crystal, symmetry, experiment, method, formation energy [eV/atom]
AgGaSeS, Cc, -, r2SCAN, -0.58
KAg4In8, I4/mmm, -, r2SCAN, -0.10
cubic LaAlO3, -, "LaAlO3 (perovskite, R-3c): formation enthalpy = -1801.6 kJ/mol (298 K)", r2SCAN, -3.61
SmNbB4, P6/mmm, -, r2SCAN, -0.73
BaZnF4, Cmc21, -, r2SCAN, -3.41
Sc5NbN6, C2/m, -, r2SCAN, -2.06
Sc2PdS, Cmcm, -, r²SCAN+rVV10, -1.49
Mo7B3, P63mc, -, r2SCAN, -0.24
Cd17Tl2, R-3m, -, r2SCAN, 0.04
PbSe2, R-3m, -, r²SCAN+rVV10, -0.15
Sc4C, P-3m1, -, r2SCAN, -0.26
FeV2O6, C2/m, FeV2O6 (phase not stated): formation enthalpy = -1899 kJ/mol (298 K), r²SCAN+U, -2.19
Zn3CoFe8O16, P-4m2, -, r2SCAN, -1.62
cristobalite-type PON, I212121, "PON (alloy, I-42d): formation enthalpy = -1.284 eV/atom (298 K, high-temperature solution calorimetry in sodium molybdate melt)", r²SCAN+rVV10, -1.32
Na2Te4O9, P-1, -, r2SCAN, -1.30
GaVSe2O8, P21/c, -, r²SCAN+U+rVV10, -1.52
Cu5Zn2Ge, I4/mmm, -, r2SCAN, -0.03
TlBiS2, R-3m, -, r2SCAN, -0.49
AgZn2InTe4, I-42m, -, HSE06+D3, -0.41
Rb2Al2Sb2O7, P-3m1, -, r²SCAN+rVV10, -2.37
In4Se3, Pnnm, -, HSEsol, -0.51
CdGa4As4S, R3m, -, r²SCANh, -0.55
TbFe4C, P6/mmm, -, r2SCAN, -0.07
Ba4CaCu2O6(CO3), Pmm2, -, r²SCAN+U+rVV10, -2.36
AcAlO3, Pm-3m, -, r2SCAN, -3.60
Na3Lu(PO4)2, C2/m, -, r²SCAN0, -2.82
BaZr4Te8, R-3m, -, r²SCAN+rVV10, -1.19
Mn6Fe7, I4/mmm, -, r2SCAN, 0.13
Ba6Ga2O8(O2), I4/m, -, r2SCAN, -2.54
Pd5Hg2In, I4/mmm, -, r2SCAN, -0.35
fully lithiated graphite (LiC6), -, -, r2SCAN, -0.03
Zr6Mn7, C2/m, -, r²SCAN+rVV10, -0.11